Calculated properties

zirconium copper silicide ZrCu2Si (space group P63/mmc) | HSE06 (remark: doubtful: it includes the strain energy of another functional's geometry) | ΔH_f: -0.4 eV atom⁻¹
intermetallic AgNi8CuSn2 (space group P3m1) | SCAN+rVV10 (remark: doubtful: it includes the strain energy of another functional's geometry) | ΔH_f: 0.1 eV atom⁻¹
barium strontium titanium oxide Ba2SrTi3O9 (space group Amm2) | r²SCAN (remark: doubtful: it includes the strain energy of another functional's geometry) | ΔH_f: -3.5 eV atom⁻¹
LuBiK2F8 (space group P4/mmm) | PBEsol+D3(BJ) (remark: doubtful: it includes the strain energy of another functional's geometry) | ΔH_f: -3.4 eV atom⁻¹
GaAl3BN5 (space group Cm) | HSE06 | ΔH_f: -1.1 eV atom⁻¹
intermetallic HfNi3 (space group Pmmn) | r²SCAN | ΔH_f: -0.4 eV atom⁻¹ [observed: HfNi3 (P63/mmc): formation enthalpy = -200 kJ/mol]
RbTlRuF6 (space group F-43m) | SOGGA11 (remark: doubtful: it includes the strain energy of another functional's geometry) | ΔH_f: -1.8 eV atom⁻¹
intermetallic Ti3WCu3 (space group R3m) | r²SCAN | ΔH_f: 0.2 eV atom⁻¹
Cd3Cl3Sb (space group Pm) | HSE06 | ΔH_f: -0.8 eV atom⁻¹
Pb3P4 (space group P-43m) | OFR2 | ΔH_f: 0.3 eV atom⁻¹
intermetallic TaTi5Fe4Cu2 (space group I4/mmm) | MACE-MPA-0 (machine-learned potential) | ΔH_f: -0.2 eV atom⁻¹
CGe3Si3Ta (space group P3m1) | rSCAN (remark: doubtful: it includes the strain energy of another functional's geometry) | ΔH_f: 0.2 eV atom⁻¹
BrFe2I5 (space group Cm) | r²SCAN (remark: doubtful: it includes the strain energy of another functional's geometry) | ΔH_f: -0.5 eV atom⁻¹
HfTi3Ge2 (space group P-3m1) | SevenNet-l3i5 (machine-learned potential) | ΔH_f: -0.5 eV atom⁻¹
Ge6PbSe3Te4 (space group R3m) | HSE06 (remark: doubtful: it includes the strain energy of another functional's geometry) | ΔH_f: -0.1 eV atom⁻¹
Ru3Ga (space group Fm-3m) | BEEF-vdW | ΔH_f: 0.1 eV atom⁻¹
AgGa (space group Pm-3m) | RPA@PBEsol (remark: doubtful: it includes the strain energy of another functional's geometry) | ΔH_f: 0.1 eV atom⁻¹
CuPdAgIn (space group Pmm2) | PBEsol | ΔH_f: -0.2 eV atom⁻¹
K2PdHg2Cl8 (space group C2/m) | r2SCAN+rVV10 | ΔH_f: -1.3 eV atom⁻¹
B4InN2Sb3 (space group R3m) | rev-vdW-DF2 | ΔH_f: 0.6 eV atom⁻¹
CdSSeSr (space group R3m) | RPA@r2SCAN (remark: doubtful: it includes the strain energy of another functional's geometry) | ΔH_f: -1.5 eV atom⁻¹
Fe5Al4Si (space group P4/mmm) | r²SCAN (remark: doubtful: it includes the strain energy of another functional's geometry) | ΔH_f: -0.2 eV atom⁻¹
HgSc4As4Se (space group R3m) | BLYP (remark: doubtful: it includes the strain energy of another functional's geometry) | ΔH_f: -1.0 eV atom⁻¹
scandium rhodium zinc germanide Sc2Rh4ZnGe (space group R-3m) | LDA (remark: doubtful: it includes the strain energy of another functional's geometry) | ΔH_f: -0.9 eV atom⁻¹
palladium tin antimonide PdSn5Sb4 (space group I4/mmm) | PBEsol | ΔH_f: 0.0 eV atom⁻¹
intermetallic Ti5Cr (space group Cmmm) | rMS-RPBEl (remark: doubtful: it includes the strain energy of another functional's geometry) | ΔH_f: 0.1 eV atom⁻¹
AgO2Rb5Se (space group P4/mmm) | r2SCAN-L | ΔH_f: -1.1 eV atom⁻¹
CGe3Si6 (space group R3m) | PBEsol | ΔH_f: 0.2 eV atom⁻¹
intermetallic Ti4WCu3 (space group P4/mmm) | MS1 (remark: doubtful: it includes the strain energy of another functional's geometry) | ΔH_f: -0.1 eV atom⁻¹
CsCuC2 (space group P42/mmc) | r²SCAN | ΔH_f: 0.2 eV atom⁻¹
iron palladium magnesium nitride FePdMg2N (space group P4/mmm) | RPA@PBEsol (remark: doubtful: it includes the strain energy of another functional's geometry) | ΔH_f: -0.4 eV atom⁻¹
Yb2H3Br (space group P-3m1) | PBEsol | ΔH_f: -1.1 eV atom⁻¹